Calculated properties

Within PBE+D3(BJ), WSSe [Cm] is found to have a mean atomic volume of 18.7 Å³/atom.
diamond-cubic Ge [Fd-3m] was studied in GFN1-xTB (tight binding), where its mean atomic volume equals 24.4 Å³/atom. As measured, it has a volume of 22.63 Å³/atom (diffraction).
Within GGA-PBEsol, Cu [Fm-3m] is found to have a mean atomic volume of 11.3 Å³/atom. As measured, it has a volume of 11.83 Å³/atom (diffraction).
LaAg2 [Fd-3m, cubic] was studied in vdW-DF-C09, where its mean atomic volume equals 22.3 Å³/atom.
Within GGA-PBE, Ga4BAs5 [R3m, rhombohedral] is found to have a mean atomic volume of 22.1 Å³/atom.
ordered Ge1.5Sn1.5N4 [P-6, hexagonal] was studied in GGA-PBEsol, where its mean atomic volume equals 14.2 Å³/atom.
Within rev-vdW-DF2, ordered In0.5Ga0.25Al0.25P0.5As0.5 [Pm, monoclinic] is found to have a mean atomic volume of 24.9 Å³/atom.
Within PET-OMat-S (machine-learned potential), Al5InAs6 [P31m, trigonal] is found to have a mean atomic volume of 24.4 Å³/atom.
Within CHGNet 0.3.0 (machine-learned potential), NiAs-type CrTe [P63/mmc] is found to have a mean atomic volume of 23.2 Å³/atom. In the lab, CrTe (P63/mmc) shows a volume of 21.31 Å³/atom (diffraction).
Within SevenNet-l3i5+D3(BJ) (machine-learned potential), AgAlO2 [Pna21] is found to have a mean atomic volume of 12.8 Å³/atom. In experiments on it, the volume is 12.73 Å³/atom (diffraction).
Within PET-OMat-S (machine-learned potential), AuCu3Sn4 [C2/m, monoclinic] is found to have a mean atomic volume of 20.6 Å³/atom.
Within SevenNet-0+D3(BJ) (machine-learned potential), SrCaTi2O6 [Fm-3m] is found to have a mean atomic volume of 11.8 Å³/atom.